DFT results

BaLi4P2 [R-3m]; r2SCAN; formation enthalpy -1.0 eV/atom
BaLuAgS3 [Cmcm], +0.5% biaxial strain in the (001) plane; r2SCAN; mean atomic volume 24 Å³ per atom
rhombohedral sulfur [R-3]; r2SCAN+D3(BJ) (remark: without LO-TO splitting); highest optical phonon frequency at Γ 475 cm-1 [observed: highest zone-centre phonon = 471 cm⁻¹ (183 K, Raman)]
BiSbSeTe2, 2D slab; PBEsol (remark: doubtful); EA 4.8 eV
Zr2Hf4TaMoGe4 [I4mm]; PET-OMAD-S (machine-learned potential); C44 11.78 GPa; Poisson's ratio (Voigt–Reuss–Hill average) 0.410; polycrystalline P-wave velocity 3.863 km/s; transverse elastic wave velocity in the polycrystal 1.507 km/s; Debye temperature from elastic wave velocities 192.9 K
HfAu4Zn [F-43m], on the lattice of HfCu4Zn; PET-OMat-S (machine-learned potential); bulk modulus K 572 GPa
Ir4Hg3Si [I4/mmm]; optB88-vdW; density of states within about 0.2 eV of the Fermi energy 0.689 states/eV per atom
CoNiCu3 [Cm]; LDA; density of states within about 0.4 eV of the Fermi energy 0.745 states/eV per atom; spin polarization P close to the Fermi level -43.18 %; largest local spin magnetic moment μ_spin 1.507 μB
Ba2BiH [P4/nmm]; vdW-DF3-opt2; lowest optical phonon frequency at Γ (imaginary shown as negative) 39.20 cm-1
C6H8Br2N2Ni [P2/c]; r2SCAN+rVV10; mean atomic volume 12 Å³ per atom
A15 Mo3Al, +2% strain applied along the [111] axis; PBEsol; density of states within about 0.2 eV of the Fermi energy 0.443 states/eV per atom; E(ε) − E(0) 5.083 meV/atom; applied uniaxial stress (σ > 0 for tension) 5.565 GPa
CoIrPt4Al8 [C2/m], -1.6% biaxial strain in the (010) plane; r2SCAN; density of states within about 0.4 eV of the Fermi energy 0.167 states/eV per atom; E(ε) − E(0) 8.359 meV/atom; average in-plane stress (σxx + σyy)/2 (tensile > 0) -5.800 GPa
ordered Cd0.5Zn0.5Se [Amm2]; r2SCAN; mean atomic volume 23 Å³ per atom
V5RuGe2 [P-4m2], -0.8% uniaxial strain along [100]; MACE-MPA-0 (machine-learned potential); mean atomic volume 13 Å³ per atom
ordered LiTaSe1.5S0.5 [P3m1]; PBEsol (remark: without LO-TO splitting); highest optical phonon frequency at Γ 427 cm-1
hafnium silicate [Cmmm]; mBJ; hole effective mass (harmonic mean over directions) 1.944 m₀
rhombohedral bismuth [R-3m], +0.75% strain applied along the [11-20] axis; PBEsol (remark: doubtful: the k-mesh, or the interpolation on it, may be too coarse); density of states within about 0.2 eV of the Fermi energy 0.113 states/eV per atom
Rb4CdZnSn2 [C2/m]; r2SCAN; mean atomic volume 41 Å³ per atom
ZnAsP [R3m], with the lattice vectors of HgAsP; PBEsol; mean NN distance 2.547 Å; mean Zn-site bond distance (CN = 12) 3.410 Å
ZrRh6Al [P4/mmm], -1% biaxial strain in the (001) plane; r2SCAN; lattice constant a 5.434 Å; unit-cell parameter c 3.893 Å; density 10.62 g/cm³; mean NN distance 2.667 Å; shortest Rh–neighbor distance in the first coordination shell 2.624 Å; distance from Rh to its farthest first-shell neighbor 2.810 Å
Pb2SiGe2 [Cm]; r2SCAN; mean atomic volume 29 Å³ per atom
LiLa2NbO6 [P21/c], +1% uniaxial strain along [001]; OFR2; calculated band-gap energy 3.6 eV
GeFBr [C2/m]; r2SCAN+rVV10 (remark: doubtful); electron effective mass m* 0.57 m₀
LaAg5Se4 [C2/m], (100) plane strained biaxially by -1.6%; HSE06; calculated direct band gap 0.465 eV
ordered Nb0.75Ta0.25Ti [P4/mmm]; MACE-MPA-0 (machine-learned potential) (remark: doubtful: it relaxed to a cell whose proportions differ from the given one's by over 8%; without LO-TO splitting); highest optical phonon frequency at Γ 177 cm-1
Nb2MoRu [Fm-3m]; r2SCAN; Poisson's ratio (Voigt–Reuss–Hill average) 0.303; polycrystalline P-wave velocity 6.261 km/s; transverse elastic wave velocity in the polycrystal 3.327 km/s; Debye temperature from elastic wave velocities 437.6 K
Na2SiMoN4 [I-4], (001) plane strained biaxially by +3%; PBEsol; mean atomic volume 14 Å³ per atom
UO2Br [Cmcm], +2.4% uniaxial strain along [100]; B3PW91; largest local spin magnetic moment μ_spin 1.078 μB
chalcopyrite MgSiN2 [I-42d], +1.2% biaxial strain in the (001) plane; PBEsol; lattice constant a 4.664 Å; unit-cell parameter c 7.837 Å; density 3.133 g/cm³; mean NN distance 1.844 Å; shortest Si–neighbor distance in the first coordination shell 1.756 Å; distance from Si to its farthest first-shell neighbor 1.756 Å [observed: unstrained MgSiN2 (Pna21): density = 3.12 g/cm³ (X-ray density, X-ray powder diffraction)]
CoNi2Cu2 [P-3m1]; MACE-MPA-0 (machine-learned potential); GH 78.02 GPa; E_Hill 204.3 GPa; C11 305.1 GPa; C12 139.3 GPa; C13 100.3 GPa; C33 318.0 GPa
ordered Ti2Ru3BiSb0.5As0.5 [Cm], biaxially strained by -3% in the (001) plane, cell otherwise fixed; r2SCAN; E(ε) − E(0) 45.52 meV/atom; average in-plane stress (σxx + σyy)/2 (tensile > 0) -14.98 GPa
Pd2Si [P-62m], -1% biaxial strain in the (10-10) plane; r2SCAN+rVV10; mean atomic volume 14 Å³ per atom [observed: unstrained Pd2Si (P-62m): volume = 13.94 Å³/atom (diffraction)]